Relaxed structures from a DFT study of interstitial Mo in InAs (F-43m)

They can include metastable forms and reference structures, such as a clean host or a free molecule. Learned potentials proposed many of the starting structures, and made any amorphous part.

A periodic cell (As64In64Mo, charge +2, atomic moments summing to 3.2 μB), relaxed in r2SCAN+rVV10:
129
Lattice="-12.1647 0 12.1647 0 12.1647 12.1647 -12.1647 12.1647 0" pbc="T T T"
In -3.03 3.017 0.012
In -6.085 6.075 0.008
In -6.082 3.042 3.042
In -9.119 6.086 3.044
In -12.159 9.137 3.028
In -3.035 6.077 3.061
In -6.081 9.137 3.057
As -13.71 13.714 4.541
As -4.574 4.571 4.561
As -7.606 7.613 4.558
As -10.644 10.645 4.568
In -12.08 12.303 6.01
In -9.119 3.041 6.082
In -3.038 3.081 6.077
In -12.149 6.074 6.084
In -6.082 6.1 6.082
In -9.104 9.137 6.086
In -3.038 9.126 6.087
As -7.598 4.568 7.591
As -10.608 7.58 7.589
As -4.558 7.607 7.603
As -7.589 10.647 7.604
As -13.612 10.652 7.59
As -16.749 13.72 7.577
As -10.613 13.72 7.636
As -13.683 16.738 7.606
Mo -15.312 9.292 9.019
In -12.15 3.017 9.132
In -6.082 3.078 9.128
In -9.095 6.074 9.133
In -3.037 6.097 9.124
In -12.037 9.113 9.134
In -6.071 9.126 9.125
In -0.006 9.127 9.123
In -9.098 12.162 9.123
In -3.037 12.159 9.124
In -15.2 12.317 9.11
In -12.159 15.242 9.127
In -6.085 15.182 9.12
In -9.145 18.246 9.115
As -10.65 4.573 10.631
As -13.727 7.623 10.604
As -7.59 7.604 10.645
As -4.557 10.646 10.645
As -19.787 13.712 10.616
As -16.718 16.738 10.645
As -13.68 19.772 10.646
As -16.746 10.655 10.701
As -10.61 10.658 10.671
As -13.658 13.708 10.67
As -7.601 13.684 10.652
As -10.639 16.736 10.658
In -12.161 0.004 12.166
In -9.136 3.065 12.171
In -12.151 6.078 12.178
In -21.3 9.138 12.163
In -9.095 9.114 12.177
In -3.036 9.127 12.158
In -12.148 12.163 12.176
In -6.075 12.16 12.162
In -18.311 12.302 12.241
In -15.198 15.242 12.171
In -9.12 15.206 12.166
In -18.24 18.252 12.167
In -12.157 18.267 12.168
In -15.207 9.12 12.283
As -13.696 4.572 13.677
As -16.745 7.581 13.714
As -10.642 7.612 13.684
As -19.759 10.646 13.678
As -7.594 10.649 13.688
As -13.661 10.659 13.709
As -22.809 13.693 13.682
As -16.692 13.72 13.713
As -10.635 13.688 13.69
As -4.567 13.685 13.688
As -19.762 16.734 13.683
As -13.664 16.736 13.689
As -7.604 16.726 13.69
As -16.717 19.77 13.68
As -10.632 19.78 13.693
As -13.681 22.811 13.68
In -12.155 3.065 15.191
In -9.125 6.079 15.2
In -12.156 9.113 15.222
In -6.083 9.111 15.186
In -21.285 12.19 15.204
In -15.204 12.161 15.225
In -9.12 12.16 15.207
In -3.035 12.167 15.182
In -18.252 15.232 15.222
In -12.158 15.205 15.208
In -15.205 18.245 15.186
As -13.686 7.605 16.731
As -16.724 10.647 16.733
As -10.645 10.648 16.725
As -19.762 13.694 16.73
As -13.676 13.683 16.723
As -7.604 13.687 16.724
As -22.807 16.734 16.728
As -16.702 16.736 16.735
As -10.636 16.726 16.725
As -13.66 19.745 16.706
As -19.77 19.779 16.72
As -16.747 22.83 16.698
In -15.162 21.338 18.112
In -12.164 6.087 18.245
In -9.147 9.112 18.236
In -18.244 12.172 18.245
In -12.167 12.159 18.249
In -6.088 12.17 18.239
In -21.269 15.234 18.239
In -15.205 15.181 18.241
In -18.275 18.228 18.21
As -13.652 16.688 19.744
As -19.799 22.83 19.738
As -13.684 10.645 19.767
As -16.721 13.68 19.769
As -10.641 13.684 19.758
As -19.754 16.739 19.787
As -16.686 19.744 19.804
As -22.816 19.77 19.769
In -9.147 12.167 21.29
In -15.189 18.093 21.303
In -18.383 21.33 21.315
As -13.682 13.679 22.81
As -16.748 16.688 22.84
As -19.79 19.746 22.825
As -22.814 22.811 22.808

A periodic cell (As27In27Mo, charge +2, atomic moments summing to 3.3 μB), relaxed in r2SCAN+rVV10:
55
Lattice="9.1235 0 -9.1235 0 9.1235 -9.1235 9.1235 9.1235 0" pbc="T T T"
In 15.249 15.215 -18.167
In 12.162 12.214 -18.147
As 10.666 10.616 -16.711
As 16.701 16.82 -16.708
As 13.743 13.664 -16.536
In 18.152 15.211 -15.252
In 9.235 12.213 -15.211
As 10.602 7.52 -13.698
As 13.683 10.533 -13.687
As 7.672 10.762 -13.659
Mo 13.671 13.444 -13.706
As 16.526 13.661 -13.746
As 13.695 17.048 -13.676
As 10.846 13.666 -13.633
In 9.075 9.07 -12.252
In 12.141 6.054 -12.152
In 6.053 6.343 -12.187
In 18.137 12.207 -12.163
In 9.22 15.214 -12.117
In 12.006 11.851 -11.997
As 13.625 13.662 -10.832
As 16.698 10.616 -10.665
As 10.672 16.82 -10.66
As 10.633 4.522 -10.645
As 13.688 7.52 -10.616
As 7.634 7.604 -10.61
As 4.592 10.761 -10.582
As 7.642 13.711 -10.612
As 10.529 10.436 -10.533
In 5.992 9.069 -9.17
In 15.206 12.21 -9.22
In 12.123 15.211 -9.202
In 9.121 0.035 -9.126
In 9.124 6.009 -9.124
In 12.253 9.072 -9.078
In 9.127 12.167 -9.121
As 7.717 10.432 -7.721
As 13.656 10.754 -7.661
As 7.61 4.524 -7.607
As 4.555 7.519 -7.633
As 10.613 7.602 -7.641
As 10.61 13.709 -7.63
In 6.246 11.844 -6.247
In 6.139 0.232 -6.13
In 3.024 3.109 -6.093
In 6.104 6.053 -6.096
In 12.203 6.372 -6.054
In 3.008 9.022 -6.113
In 9.176 9.067 -5.999
As 4.563 4.577 -4.56
As 7.644 7.519 -4.554
As 10.579 10.754 -4.587
In 2.993 0.232 -2.986
In 6.106 3.113 -3.023
In 6.113 9.019 -3.014

A periodic cell (As27In27Mo, charge +1, atomic moments summing to 3.9 μB), relaxed in r2SCAN+rVV10 with forces of up to 0.12 eV/Å left:
55
Lattice="9.1235 0 -9.1235 0 9.1235 -9.1235 9.1235 9.1235 0" pbc="T T T"
As 10.689 10.612 -16.725
As 13.705 13.665 -16.693
As 16.755 16.7 -16.723
In 9.253 12.164 -15.192
In 12.205 15.198 -15.174
In 15.238 18.179 -15.19
As 10.636 7.589 -13.685
As 7.675 10.622 -13.667
As 13.699 10.621 -13.662
As 16.731 13.66 -13.663
As 13.706 16.719 -13.652
As 10.687 13.694 -13.641
In 6.092 6.057 -12.151
In 3.056 9.108 -12.138
In 9.163 9.069 -12.092
In 12.185 12.138 -12.145
In 6.088 12.155 -12.08
In 9.141 15.193 -12.131
In 12.077 6.15 -12.043
As 10.633 4.511 -10.597
As 7.589 7.577 -10.616
As 13.714 7.589 -10.601
As 4.575 10.615 -10.62
As 10.653 10.641 -10.619
As 16.753 10.602 -10.64
As 7.627 13.676 -10.613
As 13.68 13.681 -10.634
As 10.66 16.711 -10.622
In 15.223 12.143 -9.192
In 3.046 6.066 -9.101
In 9.155 6.102 -9.113
In 0.024 9.109 -9.101
In 6.095 9.114 -9.091
In 12.128 9.07 -9.125
In 9.124 12.144 -9.093
In 3.083 12.153 -9.096
In 6.098 15.176 -9.09
As 7.622 4.535 -7.583
As 4.557 7.594 -7.597
As 7.613 10.621 -7.577
As 13.686 10.611 -7.62
As 10.638 13.678 -7.594
As 10.653 7.578 -7.549
In 3.062 9.108 -6.052
In 9.132 9.117 -6.055
In 6.096 12.139 -6.056
In 9.119 15.177 -6.059
Mo 5.979 3.064 -5.964
In 6.085 6.157 -6.049
In 12.098 12.166 -6.044
As 4.504 4.645 -4.469
As 7.634 7.595 -4.523
As 10.65 10.617 -4.527
In 6.088 9.103 -3.024
In 9.125 12.146 -3.028

A periodic cell (As27In27Mo, charge +3, atomic moments summing to 2.5 μB), relaxed in r2SCAN+rVV10 with forces of up to 0.27 eV/Å left:
55
Lattice="9.1235 0 -9.1235 0 9.1235 -9.1235 9.1235 9.1235 0" pbc="T T T"
As 10.8 10.571 -16.773
As 13.744 13.713 -16.696
As 16.759 16.769 -16.681
In 9.273 12.065 -15.423
In 9.151 6.112 -15.185
In 15.258 12.195 -15.175
In 12.229 9.113 -15.108
As 10.648 7.629 -13.665
As 13.737 10.672 -13.67
As 10.555 13.708 -13.681
As 16.771 13.711 -13.673
As 13.76 16.769 -13.673
As 7.69 10.839 -13.611
In 6.138 6.108 -12.164
In 12.156 6.113 -12.138
In 9.185 9.181 -12.119
In 12.17 12.166 -12.143
In 5.886 12.087 -12.023
In 9.416 15.597 -11.933
As 7.644 13.717 -10.759
As 7.649 7.623 -10.655
As 16.764 10.626 -10.681
As 13.736 13.692 -10.678
As 10.658 4.556 -10.648
As 13.686 7.61 -10.641
As 10.709 10.65 -10.603
As 4.54 10.582 -10.504
As 10.905 16.914 -10.417
In 15.225 12.135 -9.169
In 9.097 0.058 -9.077
In 12.203 3.137 -9.099
In 3.134 5.975 -9.065
In 9.171 6.109 -9.139
In 15.221 6.172 -9.11
In 6.205 9.117 -9.084
In 12.223 9.138 -9.087
In 9.17 12.166 -9.141
As 7.636 4.554 -7.608
As 10.674 7.609 -7.619
As 4.558 7.659 -7.634
As 7.642 10.676 -7.573
As 13.719 10.678 -7.599
As 10.642 13.697 -7.584
In 5.978 6.075 -6.208
In 6.132 0.114 -6.058
In 12.211 6.171 -6.091
In 9.162 9.096 -6.099
In 12.151 12.139 -6.096
As 7.63 7.451 -4.561
As 10.641 10.629 -4.554
As 4.572 4.561 -4.55
Mo 7.891 4.62 -4.295
In 3.125 0.072 -3.092
In 0.025 3.053 -3.049
In 6.089 9.093 -3.026

A periodic cell (As27In27Mo, charge +3, net moment 3 μB), relaxed in HSE06:
55
Lattice="9.1235 0 -9.1235 0 9.1235 -9.1235 9.1235 9.1235 0" pbc="T T T"
As 13.713 13.65 -16.754
As 10.694 10.653 -16.71
As 16.731 16.677 -16.731
As 10.654 7.58 -13.681
As 13.718 10.591 -13.72
As 16.75 13.652 -13.714
As 13.667 16.666 -13.686
As 7.63 10.655 -13.645
As 10.722 13.702 -13.617
In 6.249 6.078 -12.161
In 9.143 9.087 -12.177
In 12.165 11.963 -12.174
Mo 12.188 15.298 -12.148
As 10.652 4.556 -10.654
As 13.684 7.58 -10.655
As 16.712 10.65 -10.692
As 13.616 13.682 -10.723
As 10.652 16.665 -10.668
As 7.628 7.62 -10.615
As 10.619 10.592 -10.62
As 4.599 10.658 -10.616
As 7.587 13.649 -10.625
In 6.137 3.014 -9.069
In 9.143 6.062 -9.147
In 6.103 9.13 -9.109
In 12.178 9.085 -9.145
In 9.13 12.151 -9.128
In 9.042 0.118 -9.03
In 3.055 6.08 -8.96
As 7.611 4.591 -7.601
As 4.601 7.62 -7.581
As 10.613 7.618 -7.634
As 13.643 10.646 -7.621
As 7.61 10.651 -7.604
As 10.627 13.65 -7.587
In 12.163 6.077 -6.254
In 6.185 0.117 -6.172
In 9.1 3.028 -6.122
In 3.05 3.054 -6.063
In 0.027 6.077 -6.065
In 6.067 6.06 -6.065
In 3.035 9.086 -6.069
In 9.115 9.124 -6.098
In 6.085 12.152 -6.085
As 4.558 4.556 -4.557
As 7.583 7.617 -4.599
As 10.617 10.655 -4.594
In 6.069 3.055 -3.051
In 8.966 6.073 -3.054
In 3.049 0.171 -3.042
In 0.022 3.056 -3.04
In 3.045 6.07 -3.043
In 6.071 9.086 -3.037
In 3.04 3.055 -0.024
In 6.068 6.076 -0.026

A periodic cell (As27In27Mo, charge +1, net moment 5 μB), relaxed in HSE06:
55
Lattice="9.1235 0 -9.1235 0 9.1235 -9.1235 9.1235 9.1235 0" pbc="T T T"
As 10.667 10.636 -16.722
As 13.696 13.669 -16.738
As 16.725 16.689 -16.727
As 10.647 7.595 -13.682
As 7.608 10.64 -13.661
As 13.696 10.634 -13.698
As 10.619 13.659 -13.716
As 16.731 13.67 -13.698
As 13.714 16.772 -13.72
In 9.127 3.051 -12.162
In 6.155 6.083 -12.17
In 9.136 9.114 -12.162
In 12.168 12.1 -12.164
Mo 12.171 15.224 -12.162
As 13.68 7.595 -10.651
As 16.724 10.633 -10.672
As 10.642 4.558 -10.644
As 7.612 7.612 -10.632
As 10.634 10.635 -10.635
As 4.581 10.659 -10.624
As 7.598 13.674 -10.634
As 13.717 13.653 -10.61
As 10.617 16.772 -10.61
In 9.07 0.051 -9.067
In 6.136 2.989 -9.077
In 12.16 3.048 -9.127
In 9.129 6.081 -9.129
In 6.087 9.124 -9.117
In 12.165 9.114 -9.136
In 9.122 12.163 -9.121
In 3.038 6.082 -9.046
As 7.604 4.574 -7.601
As 4.577 7.61 -7.589
As 10.63 7.614 -7.616
As 7.603 10.644 -7.605
As 13.664 10.636 -7.608
As 10.632 13.67 -7.593
In 12.172 6.085 -6.159
In 6.139 0.052 -6.134
In 3.046 3.047 -6.078
In 9.083 2.995 -6.124
In 0.012 6.079 -6.069
In 6.074 6.073 -6.072
In 3.044 9.112 -6.07
In 9.119 9.125 -6.087
In 6.085 12.161 -6.087
As 4.558 4.556 -4.558
As 7.592 7.609 -4.577
As 10.624 10.658 -4.581
In 3.042 0.102 -3.042
In 6.081 3.051 -3.041
In 3.039 6.076 -3.039
In 9.057 6.089 -3.036
In 6.071 9.11 -3.046
In 6.071 6.08 -0.013

A periodic cell (As27In27Mo), relaxed in HSE06:
55
Lattice="9.1235 0 -9.1235 0 9.1235 -9.1235 9.1235 9.1235 0" pbc="T T T"
In 12.196 12.183 -18.207
As 10.654 10.663 -16.714
As 13.734 13.692 -16.673
As 16.735 16.755 -16.735
In 12.17 9.145 -15.2
In 9.176 12.191 -15.165
In 18.204 15.193 -15.222
In 15.2 18.234 -15.202
As 10.644 7.58 -13.715
As 7.601 10.655 -13.698
As 13.698 10.671 -13.683
As 16.648 13.691 -13.729
Mo 13.695 13.752 -13.671
As 13.68 16.712 -13.686
As 10.711 13.707 -13.638
In 12.158 6.085 -12.16
In 9.118 9.107 -12.222
In 15.212 9.142 -12.162
In 6.086 12.167 -12.162
In 18.191 12.182 -12.203
In 6.152 6.191 -12.082
In 12.08 12.06 -12.072
In 9.159 15.203 -12.143
As 10.651 4.522 -10.663
As 4.549 10.651 -10.651
As 13.644 13.698 -10.695
As 7.657 7.63 -10.593
As 13.712 7.581 -10.65
As 10.596 10.558 -10.601
As 16.722 10.658 -10.644
As 7.607 13.686 -10.645
As 10.632 16.757 -10.629
In 15.172 12.181 -9.165
In 12.14 15.198 -9.152
In 9.127 0.042 -9.114
In 9.122 5.999 -9.127
In 6.026 9.104 -9.132
In 12.218 9.105 -9.121
In 9.127 12.179 -9.127
In 6.107 15.2 -9.092
As 10.594 7.621 -7.663
As 7.656 10.551 -7.663
As 7.592 4.525 -7.59
As 4.535 7.582 -7.6
As 13.691 10.652 -7.601
As 10.637 13.684 -7.602
In 12.097 6.18 -6.164
In 6.176 12.049 -6.182
In 3.039 3.045 -6.083
In 6.089 6.085 -6.087
In 9.133 9.101 -6.036
As 4.562 4.564 -4.561
As 10.64 10.654 -4.556
As 7.603 7.582 -4.538
In 12.16 9.111 -3.047

A periodic cell (As27In27Mo, charge -2), relaxed in HSE06:
55
Lattice="9.1235 0 -9.1235 0 9.1235 -9.1235 9.1235 9.1235 0" pbc="T T T"
In 12.153 12.207 -18.191
In 15.133 15.236 -18.096
As 10.627 10.716 -16.679
As 16.72 16.743 -16.661
As 13.698 13.629 -16.632
In 12.19 9.184 -15.222
In 6.169 9.142 -15.109
In 9.257 12.338 -15.131
In 12.299 14.972 -14.884
As 10.658 7.63 -13.715
As 13.831 10.525 -13.685
As 7.683 10.738 -13.65
As 16.812 13.61 -13.693
As 13.601 16.908 -13.615
As 10.537 13.563 -13.151
In 15.208 15.068 -12.27
In 9.165 9.149 -12.14
In 12.498 12.042 -12.068
Mo 12.548 14.804 -12.109
As 10.83 16.513 -11.592
As 10.655 4.573 -10.651
As 7.598 7.547 -10.736
As 13.703 7.584 -10.622
As 17.013 10.386 -10.58
As 10.765 10.584 -10.609
As 4.519 10.722 -10.647
As 7.431 13.682 -10.524
As 13.548 13.77 -10.128
In 6.065 9.093 -9.251
In 15.35 11.996 -9.253
In 9.164 12.158 -9.214
In 11.648 15.73 -9.225
In 9.129 6.117 -9.109
In 0.399 8.753 -9.028
In 12.172 9.022 -8.998
As 4.438 7.66 -7.758
As 7.619 4.501 -7.66
As 7.636 10.582 -7.723
As 10.592 13.811 -7.749
As 13.769 10.6 -7.605
As 10.759 7.395 -7.453
In 5.946 6.035 -6.327
In 12.198 12.286 -6.32
In 9.15 9.041 -6.177
In 6.176 12.091 -6.095
In 9.122 15.188 -6.075
As 7.416 7.603 -4.795
As 10.539 10.854 -4.84
As 4.529 4.58 -4.637
In 3.005 0.415 -3.278
In 8.659 6.014 -3.159
In 6.046 3.075 -3.068
In 3.045 6.105 -3.063
In 0.028 2.984 -3.013
In 6.199 9.067 -2.992

A periodic cell (As27In27Mo, charge -4, net moment 2 μB), relaxed in HSE06:
55
Lattice="9.1235 0 -9.1235 0 9.1235 -9.1235 9.1235 9.1235 0" pbc="T T T"
As 10.505 10.589 -16.808
As 13.697 13.453 -16.811
As 16.694 16.683 -16.81
In 9.611 12.388 -14.926
As 13.988 16.744 -13.954
As 16.781 13.594 -13.776
As 10.619 7.617 -13.737
As 7.697 10.777 -13.74
As 13.482 10.764 -13.744
In 11.454 12.464 -12.773
In 15.215 15.128 -12.274
In 12.349 17.929 -12.261
In 9.047 9.12 -12.174
In 14.997 9.319 -12.177
In 6.075 12.077 -12.143
Mo 11.713 15.148 -11.829
In 9.039 15.341 -11.495
As 13.534 13.441 -11.101
As 10.553 10.783 -10.799
As 10.653 4.484 -10.679
As 7.609 7.479 -10.678
As 13.613 7.637 -10.671
As 4.621 10.448 -10.684
As 16.513 10.849 -10.615
As 7.46 13.54 -10.442
As 11.013 16.953 -10.139
In 18.037 9.147 -9.312
In 12.144 9.347 -9.319
In 2.999 11.942 -9.222
In 9.196 6.058 -9.088
In 15.052 6.054 -9.1
In 6.16 9.02 -9.059
In 6.014 3.504 -9.048
In 9.061 11.982 -9.001
In 12.37 14.889 -9.037
As 10.806 7.706 -7.834
As 13.729 10.757 -7.706
As 4.653 7.454 -7.528
As 10.661 13.542 -7.546
As 7.81 4.567 -7.394
As 7.775 10.309 -7.388
In 12.38 6.14 -6.342
In 6.25 0.184 -6.218
In 3.033 9.118 -6.229
In 6.147 11.967 -6.114
In 9.14 15.186 -6.15
In 12.172 12.034 -6.005
In 6.257 6.103 -5.887
In 9.406 8.595 -5.758
As 10.312 6.032 -4.832
As 4.573 4.514 -4.536
As 10.74 10.471 -4.445
As 7.522 7.641 -4.153
In 3.006 6.072 -3.077
In 9.121 12.062 -3.063

A periodic cell (As27In27Mo, charge -3, net moment 3 μB), relaxed in HSE06 with forces of up to 0.11 eV/Å left:
55
Lattice="9.1235 0 -9.1235 0 9.1235 -9.1235 9.1235 9.1235 0" pbc="T T T"
In 15.148 15.19 -18.166
As 13.63 13.576 -16.723
As 16.789 16.685 -16.706
As 10.633 10.707 -16.646
In 11.923 14.902 -15.17
In 6.349 9.217 -15.133
In 12.201 9.256 -15.056
As 13.594 16.789 -14.09
As 16.813 13.547 -13.847
As 10.701 7.606 -13.669
As 7.818 10.834 -13.7
As 13.728 10.741 -13.539
As 10.766 13.404 -13.172
In 6.357 6.351 -12.687
Mo 12.608 15.072 -12.345
In 9.388 9.334 -12.173
In 6.08 12.083 -12.162
In 12.091 18.045 -12.245
In 9.022 15.095 -12.149
In 12.887 12.388 -11.479
As 7.807 7.701 -10.913
As 4.494 10.486 -10.758
As 10.652 4.489 -10.681
As 13.695 7.606 -10.612
As 16.707 10.671 -10.625
As 7.512 13.61 -10.552
As 10.447 16.725 -10.64
As 10.844 10.763 -10.549
As 5.107 5.989 -10.324
In 5.809 8.616 -9.423
In 14.849 12.281 -9.425
In 9.024 6.047 -9.261
In 3.052 12.043 -9.18
In 9.097 0.097 -9.061
In 9.02 11.973 -9.102
In 11.931 15.179 -9.104
In 12.174 9.088 -8.99
As 7.447 4.511 -7.8
As 7.388 10.344 -7.81
As 10.588 7.446 -7.628
As 10.602 13.497 -7.599
As 4.325 7.598 -7.487
As 13.803 10.588 -7.546
In 5.983 6.025 -6.196
In 9.008 9.013 -6.188
In 6.091 11.983 -6.176
In 9.232 3.435 -6.149
In 0.112 6.04 -6.105
In 12.186 12.003 -6.063
As 4.544 4.481 -4.569
As 7.537 7.474 -4.61
As 10.571 10.483 -4.628
In 6.141 9.097 -3.063
In 9.142 12.064 -3.073
In 3.077 6.054 -3.023

A periodic cell (As27In27Mo, charge -1, net moment 3 μB), relaxed in HSE06 with forces of up to 0.15 eV/Å left:
55
Lattice="9.1235 0 -9.1235 0 9.1235 -9.1235 9.1235 9.1235 0" pbc="T T T"
In 9.117 9.243 -18.066
As 13.784 13.618 -16.778
As 16.735 16.713 -16.689
As 10.699 10.73 -16.635
In 12.275 15.161 -15.316
In 9.127 6.079 -15.154
As 10.676 7.606 -13.679
As 13.832 10.498 -13.744
As 7.649 10.678 -13.695
As 16.778 13.605 -13.724
As 10.916 13.656 -13.699
As 13.714 16.706 -13.708
In 9.153 9.138 -12.165
In 12.35 12.003 -12.223
In 15.278 15.143 -12.24
In 9.078 15.067 -12.047
Mo 11.817 15.221 -11.813
As 13.716 13.704 -10.771
As 10.374 17.105 -10.812
As 10.671 4.539 -10.662
As 7.624 7.579 -10.695
As 13.72 7.591 -10.657
As 4.582 10.609 -10.673
As 10.702 10.644 -10.672
As 16.751 10.641 -10.625
As 7.536 13.598 -10.594
In 9.135 6.071 -9.153
In 6.056 9.041 -9.159
In 15.206 12.211 -9.184
In 11.838 15.271 -9.154
In 12.192 9.121 -9.142
In 3.078 12.141 -9.149
In 9.143 12.12 -9.129
In 6.109 15.211 -9.122
As 4.476 7.519 -7.697
As 7.644 10.517 -7.652
As 7.612 4.564 -7.621
As 10.695 7.562 -7.644
As 13.71 10.671 -7.644
As 10.569 13.667 -7.559
In 6.104 0.045 -6.083
In 6.058 6.102 -6.143
In 9.159 9.025 -6.08
In 3.089 9.082 -6.118
In 6.165 12.078 -6.138
In 12.173 12.185 -6.138
In 9.176 3.163 -6.015
As 10.661 10.648 -4.659
As 4.578 4.547 -4.598
As 7.659 7.469 -4.572
In 3.048 0.069 -3.113
In 6.07 3.013 -3.064
In 3.077 6.064 -3.053
In 9.171 12.109 -3.05
In 6.217 9.033 -3.04

A periodic cell (As27In27Mo, charge +4), relaxed in HSE06:
55
Lattice="9.1235 0 -9.1235 0 9.1235 -9.1235 9.1235 9.1235 0" pbc="T T T"
As 13.72 13.637 -16.769
As 10.699 10.666 -16.708
As 16.733 16.697 -16.732
In 9.148 6.099 -15.19
As 10.657 7.583 -13.677
As 13.727 10.591 -13.729
As 16.764 13.642 -13.717
As 13.636 16.587 -13.651
As 7.631 10.666 -13.64
As 10.756 13.734 -13.582
In 6.293 6.107 -12.184
In 9.139 9.089 -12.189
In 12.173 11.919 -12.167
Mo 12.169 15.17 -12.169
As 13.581 13.72 -10.758
As 10.66 4.56 -10.661
As 13.682 7.583 -10.657
As 16.712 10.661 -10.695
As 10.686 16.586 -10.699
As 7.635 7.63 -10.601
As 4.591 10.64 -10.622
As 10.611 10.591 -10.612
As 7.571 13.634 -10.618
In 9.147 6.045 -9.152
In 6.144 3.022 -9.062
In 15.195 6.099 -9.146
In 6.104 9.141 -9.108
In 12.191 9.088 -9.142
In 9.131 12.16 -9.124
In 9.042 0.153 -9.027
In 3.028 6.109 -8.915
As 7.609 4.6 -7.603
As 4.612 7.631 -7.575
As 10.599 7.627 -7.641
As 7.612 10.658 -7.604
As 13.641 10.656 -7.622
As 10.622 13.64 -7.571
In 12.195 6.111 -6.308
In 6.19 0.151 -6.177
In 9.089 3.036 -6.13
In 6.063 6.047 -6.064
In 3.022 9.089 -6.071
In 9.116 9.136 -6.097
In 6.091 12.161 -6.087
In 3.06 3.046 -6.049
As 4.553 4.56 -4.552
As 7.576 7.626 -4.612
As 10.625 10.64 -4.588
In 6.051 3.044 -3.059
In 3.047 0.132 -3.041
In 0.038 3.048 -3.031
In 3.046 6.076 -3.043
In 8.912 6.106 -3.02
In 6.074 9.089 -3.023
In 3.033 3.047 -0.04

A periodic cell (As27In27Mo, charge +4, net moment 2 μB), relaxed in HSE06:
55
Lattice="9.1235 0 -9.1235 0 9.1235 -9.1235 9.1235 9.1235 0" pbc="T T T"
As 13.725 13.636 -16.781
As 10.706 10.655 -16.707
As 16.731 16.663 -16.733
In 9.15 6.08 -15.172
In 12.159 9.094 -15.172
As 10.655 7.584 -13.675
As 13.72 10.614 -13.713
As 16.748 13.643 -13.713
As 13.619 16.608 -13.658
As 7.627 10.65 -13.638
As 10.725 13.74 -13.647
In 6.282 6.103 -12.176
In 9.154 9.091 -12.176
In 12.174 11.984 -12.168
Mo 12.172 15.19 -12.166
As 10.657 4.556 -10.662
As 13.683 7.583 -10.661
As 16.713 10.643 -10.699
As 13.619 13.744 -10.691
As 10.705 16.612 -10.685
As 7.636 7.633 -10.605
As 4.6 10.643 -10.618
As 10.622 10.616 -10.625
As 7.588 13.637 -10.625
In 9.151 6.056 -9.161
In 12.176 9.088 -9.164
In 6.105 9.133 -9.102
In 9.131 12.156 -9.118
In 9.021 0.141 -9.003
In 6.157 2.986 -9.046
In 3.044 6.091 -8.892
As 10.601 7.631 -7.657
As 7.605 4.609 -7.607
As 4.613 7.638 -7.554
As 13.627 10.643 -7.623
As 7.611 10.654 -7.604
As 10.617 13.639 -7.561
In 12.174 6.082 -6.323
In 6.207 0.14 -6.205
In 9.067 3.007 -6.15
In 6.061 6.056 -6.053
In 9.115 9.128 -6.106
In 6.088 12.156 -6.094
In 3.051 3.05 -6.045
As 4.556 4.555 -4.552
As 7.58 7.625 -4.608
As 10.614 10.642 -4.591
In 6.059 3.052 -3.054
In 3.047 0.158 -3.041
In 0.03 3.054 -3.035
In 3.046 6.073 -3.044
In 8.934 6.102 -3.027
In 6.064 9.086 -3.038
In 3.039 3.05 -0.043
In 6.068 6.078 -0.042

A periodic cell (As27In27Mo, charge +2, net moment 2 μB), relaxed in HSE06:
55
Lattice="9.1235 0 -9.1235 0 9.1235 -9.1235 9.1235 9.1235 0" pbc="T T T"
As 13.713 13.649 -16.754
As 10.679 10.681 -16.701
As 16.729 16.735 -16.725
In 9.126 6.09 -15.206
As 10.64 7.586 -13.687
As 13.716 10.572 -13.72
As 7.637 10.687 -13.655
As 16.749 13.651 -13.714
As 13.699 16.658 -13.719
As 10.771 13.732 -13.554
In 6.217 6.075 -12.181
In 12.164 6.087 -12.162
In 9.115 9.092 -12.183
In 12.161 11.935 -12.167
Mo 12.185 15.332 -12.146
As 13.568 13.697 -10.768
As 10.649 4.563 -10.653
As 16.703 10.677 -10.671
As 7.612 7.604 -10.625
As 13.687 7.587 -10.641
As 4.582 10.646 -10.63
As 10.609 10.574 -10.611
As 7.576 13.65 -10.614
As 10.609 16.661 -10.64
In 9.071 0.137 -9.055
In 6.091 3.076 -9.105
In 9.128 6.06 -9.135
In 15.207 6.095 -9.121
In 6.088 9.12 -9.119
In 12.184 9.093 -9.115
In 9.124 12.146 -9.122
In 3.025 6.084 -8.993
As 7.607 4.575 -7.597
As 4.583 7.606 -7.593
As 10.618 7.603 -7.622
As 7.603 10.633 -7.601
As 13.655 10.674 -7.621
As 10.619 13.654 -7.584
In 12.181 6.077 -6.228
In 6.155 0.139 -6.135
In 3.043 3.051 -6.061
In 9.143 3.093 -6.076
In 6.069 6.06 -6.076
In 3.021 9.09 -6.09
In 9.121 9.116 -6.085
In 6.081 12.145 -6.081
As 4.551 4.565 -4.554
As 7.583 7.604 -4.587
As 10.629 10.642 -4.577
In 3.048 0.109 -3.041
In 0.02 3.049 -3.038
In 6.064 3.052 -3.048
In 8.977 6.073 -3.029
In 6.09 9.094 -3.021
In 3.039 3.05 -0.025
